Simulation summary

Q: What does DFT (r2SCAN) give for 211 MAX phase Cr₂AlC?
A: The density is 5.427 g/cc, the average nearest-neighbor distance ⟨dNN⟩ is 2.128 Å, the lattice constant a is 2.829 Å, the unit-cell parameter c is 12.62 Å and the mean bond length between the Cr site and its 3 nearest neighbours is 1.955 Å.
Experimentally, it has a density of 5.23 g/cm³ (theoretical (full) density) and a = 2.862, c = 12.832 Å (Cr2AlC type).

Q: What does SevenNet-l3i5 (machine-learned potential) give for Ge₈S₃Se₂Te₃ in C2/m (P = 6 GPa)?
A: The cell volume per atom is 21.0 Å3/atom.

Task: estimate the DFT (LDA) result for AgCuCr₂Se₄ in Cm (+2% isotropic strain within the (001) plane).
Answer: cell volume per atom 19.0 Å3/atom

Q: What does PET-MAD-S 1.6 (machine-learned potential) give for ordered Ta₀.₅Nb₀.₅N in P6̄?
A: The cell volume per atom is 11.5 Å3/atom.

Q: What does PET-OMat-S (machine-learned potential) give for TaFePtNi in P4mm?
A: The cell volume per atom is 14.1 Å3/atom.

Task: estimate the PBE+U result for NaLiMn₂O₄ in P2 (under uniaxial strain of -3% in the [001] direction).
Answer: largest atomic spin magnetic moment 3.726 μB

Task: estimate the DFT (r2SCAN) result for CuO in P4/nmm.
Answer: average DOS within approximately ±0.2 eV of the Fermi level 0.463 states/eV per atom and mean Fermi speed 5.124 10⁵ m/s

Task: estimate the PET-OMAD-S (machine-learned potential) result for LiGeNbO₅ in Pnma (under uniaxial strain of -1% in the [100] direction).
Answer: cell volume per atom 12.2 Å3/atom
When unstrained LiGeNbO5 (Pnma) is measured, the volume is 12.18 Å³/atom (diffraction).